Simulation summary

At the PET-OMAD-S (machine-learned potential) level, rhombohedral ordered In0.6Ga0.4P0.2Sb0.8 (space group No. 160) (remark: without LO-TO splitting) shows a highest-frequency Γ mode without LO–TO splitting of 328 cm⁻¹. At the EAM (force field) level, tetragonal Fe-Co-Ni compound Fe4Co3Ni (space group No. 123) (remark: without LO-TO splitting) shows a highest-frequency Γ mode without LO–TO splitting of 318 cm⁻¹. At the GGA-PBEsol level, B2 CsBr (remark: without LO-TO splitting) shows a highest-frequency Γ mode without LO–TO splitting of 69 cm⁻¹. Experiment gives CsBr (Pm-3m) a highest zone-centre phonon of 76.39 cm⁻¹ (measured phonon dispersion). At the MACE-MPA-0 (machine-learned potential) level, a freestanding sheet of CoCl2 (cobalt chloride) (+3.6% biaxial strain in its plane) (remark: without LO-TO splitting) shows a highest-frequency Γ mode without LO–TO splitting of 219 cm⁻¹. According to GGA-PBE, hexagonal Ru-Ni compound Ru3Ni (space group No. 187) (+3% biaxial strain in the (0001) plane) (remark: without LO-TO splitting) has a highest-frequency Γ mode without LO–TO splitting of 270 cm⁻¹. At the GGA-PBEsol level, monoclinic MgZn2Te3 (magnesium zinc telluride) (space group No. 8) (remark: without LO-TO splitting) shows a highest-frequency Γ mode without LO–TO splitting of 285 cm⁻¹. According to GGA-PBEsol, tetragonal K2MgH4 (potassium magnesium hydride) (space group No. 139) (+2.4% biaxial strain in the (001) plane) (remark: without LO-TO splitting) has a highest-frequency Γ mode without LO–TO splitting of 1082 cm⁻¹. At the PET-MAD-S 1.6+D3(BJ) (machine-learned potential) level, Ga4Te2SeS (space group P3m1) (remark: without LO-TO splitting) shows a highest-frequency Γ mode without LO–TO splitting of 308 cm⁻¹.